GGA-PBEsol predicts that orthorhombic HfNb2Si6 (C222, #21) has a volume of 14.8 Å³ per atom.

GGA-PBEsol gives Si2GeSn (P-4m2) (-3% uniaxial strain along [001]) a lowest optical phonon at the zone centre (negative if imaginary) of 69.68 cm⁻¹.

GGA-PBE predicts that tetragonal perovskite barium metatitanate has a lattice constant a of 3.996 Å, a lattice constant c of 4.227 Å, a density of 5.735 g/cm³, a mean distance to the nearest neighbour of 2.093 Å and a shortest distance from Ti to another atom of 1.815 Å. Measurements on it find a = 3.992, c = 4.032 Å (tetragonal perovskite) and a density of 6.02 g/cm³ (300 K).

GFN1-xTB (tight binding) predicts that beta-AgI (P63mc) has a bulk modulus of 42 GPa. Measurements on AgI (P63mc) find a bulk modulus of 24 GPa (295 K).

PET-OMat-S (machine-learned potential) predicts that T′-La2CuO4 (I4/mmm) has a volume of 14.6 Å³ per atom. When La2CuO4 (Cmce) is measured, the volume is 13.58 Å³/atom (diffraction).

rVV10 gives trigonal Ti4S2Se3Te3 (P3m1, #156) a density of states within about 0.4 eV of the Fermi level of 0.621 states/eV per atom.

PBE0 gives wurtzite aluminium nitride (P63mc, #186) a calculated band gap of 6.28 eV. Experiment gives it a band gap of 6.2 eV (wurtzite, 300 K, direct).

WC gives trigonal Cd3SSeTe (P3m1, #156) a calculated band gap of 0.00 eV.

SevenNet-0 (machine-learned potential) predicts that rhombohedral BiCa3PO8 (R3m, #160) (remark: without LO-TO splitting) has a highest zone-center phonon of 924 cm⁻¹.

CHGNet 0.3.0 (machine-learned potential) gives orthorhombic diniobium pentoxide (Pmmn, #59) a lowest optical phonon at the zone centre (negative if imaginary) of 28.46 cm⁻¹.

GGA-PBEsol predicts that orthorhombic Sr2OF2 (Cmmm, #65) has a formation energy of -3.24 eV per atom.

r2SCAN+rVV10 gives B1 indium mononitride a volume of 12.5 Å³ per atom. As measured, InN (P63mc) has a volume of 15.39 Å³/atom (diffraction).

GGA-PBE predicts that vacancy-ordered double perovskite cesium hexachlorotellurate(IV) (-2.4% uniaxial strain along [110]) (remark: doubtful) has an electron effective mass of 0.73 electron masses.

GGA-PBEsol predicts that monoclinic Pt2Hf2S7Se (Cm, #8) has a hole mass (harmonic mean over directions) of 0.501 m_e.

PBE+D3 gives orthorhombic LiH2OCl (Cmcm, #63) (+0.75% biaxial strain in the (100) plane) (remark: doubtful) a hole mass (harmonic mean over directions) of 1.730 m_e.

GGA-PBE predicts that PbSrTa2O6 (P4/mmm) (remark: doubtful) has a density of states within about 0.2 eV of the Fermi level of 0.382 states/eV per atom.

GGA-PBEsol gives hexagonal AgRb5Te3 (P-62m, #189) (at 4 GPa) a volume of 35.4 Å³ per atom.

GLLB-SC gives AlBN2 (P3m1) (+1.5% biaxial strain in the (0001) plane) (remark: doubtful) an electron effective mass of 1.12 electron masses.

HSE06@PBE gives tetragonal Ca2SbTaO6 (I4/m, #87) a calculated band gap of 2.82 eV.

HSE gives orthorhombic Zr2BaSrO6 (Amm2, #38) a calculated band gap of 4.73 eV.

r2SCANh predicts that cubic Ga4PN3 (P-43m, #215) (at 5 GPa) has a calculated band gap of 0.67 eV.

GGA-PBE predicts that tetragonal tungsten silicide (I4/mmm, #139) has a volume of 13.6 Å³ per atom. In the lab, it shows a volume of 13.48 Å³/atom (diffraction).

DFT-LDA predicts that rhombohedral elemental antimony (R-3m, #166) (+0.75% biaxial strain in the (0001) plane) has an energy relative to the unstrained cell of 0.810 meV/atom and a mean in-plane stress, positive in tension of 0.761 GPa.

GGA-PBEsol predicts that rock-salt strontium monoselenide (Fm-3m, #225) (-1.2% uniaxial strain along [001]) (remark: without LO-TO splitting) has a highest zone-center phonon of 150 cm⁻¹. In experiments on unstrained SrSe (Fm-3m), the zone-centre TO phonon is 141 cm⁻¹.